First-principles data

When monoclinic InGa$_{3}$Al$_{2}$N$_{6}$ in Cm, No. 8 (-3% (001) biaxial strain) is calculated with LDA, the strain-induced change in total energy is 23.87 meV/atom and the ⟨σ$_{∥}$⟩ (tension positive) is -11.39 GPa.
When cubic Cs$_{2}$HgBiF$_{6}$ in Fm-3m, No. 225 (external pressure of 3 GPa) is calculated with PBE, the total density of states (TDOS) at E$_{F}$ is 0.336 states/eV per atom.
We ran PET-OMAD-S (machine-learned potential) on trigonal AgHgI$_{2}$ in P3m1, No. 156 and found that its formation energy is -0.2 eV per atom.
We ran HSE06@PBE on zinc-blende CdSe in F-43m, No. 216 and found that its theoretical direct band gap is 1.252 eV. In experiments on it, the band gap is 1.7 eV (sphalerite, 300 K, direct).
We ran PBE0@PBE on γ-SnF$_{2}$ in P4$_{1}$2$_{1}$2, No. 92 (+2% (001) biaxial strain, out-of-plane dimension fixed) and found that its theoretical E$_{gap}$ is 4.8 eV.
When rhombohedral IrCo in R-3m, No. 166 (+1.6% strain along the [11-20] axis, no transverse cell relaxation) is calculated with PBE (remark: not the ground state), the mean nearest-neighbour (NN) spacing is 2.606 Å, the shortest center-to-vertex distance in the Co coordination polyhedron is 2.606 Å and the d$_{max}$ from Co to its first coordination shell is 2.706 Å.
We ran PBE on cubic KTaO$_{3}$ and found that its ⟨ε$_{∞}$⟩ is 5.481, its orientationally averaged refractive index in the long-wavelength limit is 2.341 and its birefringence n$_{∥}$ − n$_{⊥}$ relative to the optic axis is 0.000. Experiment gives it an electronic permittivity of 4.3 (single crystal, infrared reflectivity) and a refractive index of 2.24 (cubic, single crystal, at 623 nm).
When monoclinic PdNi$_{3}$SiGe$_{3}$ in Pm, No. 6 (uniaxial strain ∥ [100]: +3.6%) is calculated with PW91, the near-Fermi-level density of states (DOS, window half-width ≈ 0.2 eV) is 0.318 states/eV per atom.
When rhombohedral ZnSiN$_{2}$ in R3m, No. 160 (external pressure of 5 GPa) is calculated with PBE+D3(BJ), the direction-averaged hole mass m$_{h}$ (harmonic mean) is 0.622 m0.
We ran EAM (force field) on hcp Cu (+1% (0001) biaxial strain) (remark: without LO-TO splitting) and found that its top zone-centre optical mode is 264 cm-1.
We ran PBE on a two-dimensional crystal of Sn$_{3}$S$_{4}$Se$_{2}$ (using the Mo$_{3}$S$_{4}$Se$_{2}$ cell parameters) and found that its near-Fermi-level density of states (DOS, window half-width ≈ 0.2 eV) is 0.308 states/eV per atom.
We ran PBE on monoclinic ordered InP$_{0.5}$As$_{0.5}$ in Cm, No. 8 (uniaxial strain ∥ [100]: +1%) and found that its unit cell dimension a is 22.53 Å, its b-axis length is 4.281 Å, its lattice parameter c is 7.443 Å, its density ρ is 4.950 g cm⁻³, its mean nearest-neighbour (NN) spacing is 2.616 Å and its shortest center-to-vertex distance in the P coordination polyhedron is 2.589 Å.
When tetragonal CdPbS$_{2}$ in P-4m2, No. 115 is calculated with LDA, the minimum optical phonon frequency ω$_{min}$ at the Γ point (imaginary modes negative) is 34.94 cm-1.
We ran PBE+D3(BJ) on Al4Te2SeS in P3m1 (+3% biaxial strain in the (0001) plane) and found that its perpendicular strain ε$_{⊥}$ along the (0001) normal is -1.893 %.
When rhombohedral ordered Mg$_{0.5}$Zn$_{0.5}$Se in R3m, No. 160 (external pressure of 0.5 GPa) is calculated with PBE0@PBE, the theoretical direct band gap is 3.413 eV.
We ran HSE06@PBE on orthorhombic PbAl$_{2}$HfO$_{6}$ in Imm2, No. 44 (-3% (010) biaxial strain) and found that its theoretical E$_{gap}$ is 4.5 eV.
We ran PBEsol on trigonal BaSr$_{2}$Ti$_{3}$O$_{9}$ in P-3m1, No. 164 and found that its volume per atom is 12 A^3/atom.
We ran PBEsol on orthorhombic IrCo$_{2}$NiAl$_{4}$ in Pmm2, No. 25 and found that its formation energy is -0.7 eV per atom.
When a two-dimensional crystal of BaPbSn$_{2}$F$_{8}$ is calculated with HSE06, the EA is 1.4 eV.
When alpha-GeTe in R3m (+0.75% biaxial strain in the (0001) plane) is calculated with HSE06@PBE, the theoretical direct band gap is 1.053 eV.
We ran PBEsol on tetragonal SrAl$_{2}$SnO$_{6}$ in I-42m, No. 121 (external pressure of 2 GPa) and found that its CBM effective mass is 0.32 m0.
We ran SevenNet-l3i5 (machine-learned potential) on cubic Pd$_{3}$Ir in Pm-3m, No. 221 and found that its volume per atom is 15 A^3/atom.
When BaPbSn2O6 in P4/mmm (P4/mmm order with 33% unlike pairs) is calculated with PBE, the density ρ is 7.834 g cm⁻³ and the mean nearest-neighbour (NN) spacing is 2.244 Å.
We ran LDA on GeH2 in P43212 (+1.12% shear strain between [100] and [001]) and found that its theoretical E$_{gap}$ is 0.9 eV.
We ran PBEsol on orthorhombic Pb$_{3}$HfZr$_{2}$O$_{9}$ in Cmmm, No. 65 and found that its volume per atom is 14 A^3/atom.
We ran PBE+U on tetragonal RbMn$_{3}$F$_{12}$ in I4/m, No. 87 and found that its maximum spin magnetic moment on a single atom is 4.630 μ_B.
We ran HSE06@PBE on thortveitite-type In$_{2}$Si$_{2}$O$_{7}$ (+1.5% (100) biaxial strain) and found that its theoretical direct band gap is 4.812 eV.
When 1T-HfSe$_{2}$ is calculated with WC, the theoretical direct band gap is 1.294 eV. Experimentally, it has a smallest direct gap of 2.02 eV (1T, reflectivity).
We ran HSE06 on a two-dimensional crystal of Sb$_{2}$Te$_{3}$ and found that its theoretical E$_{gap}$ is 1.0 eV.
When orthorhombic ordered Hf$_{0.5}$Zr$_{0.5}$O$_{2}$ in Pmmn, No. 59 (+1% (001) biaxial strain) is calculated with GLLB-SC, the CBM effective mass is 1.14 m0.
We ran rVV10 on 2H-MoTe$_{2}$ (uniaxial strain ∥ [1-100]: +1.2%) (remark: without LO-TO splitting) and found that its top zone-centre optical mode is 272 cm-1. Experimentally, unstrained MoTe2 (P63/mmc) has a highest zone-centre phonon of 290 cm⁻¹ (micro-Raman).
When orthorhombic GeSi$_{2}$O$_{6}$ in C222, No. 21 (uniaxial strain ∥ [001]: -2.25%) is calculated with LDA, the theoretical direct band gap is 4.561 eV.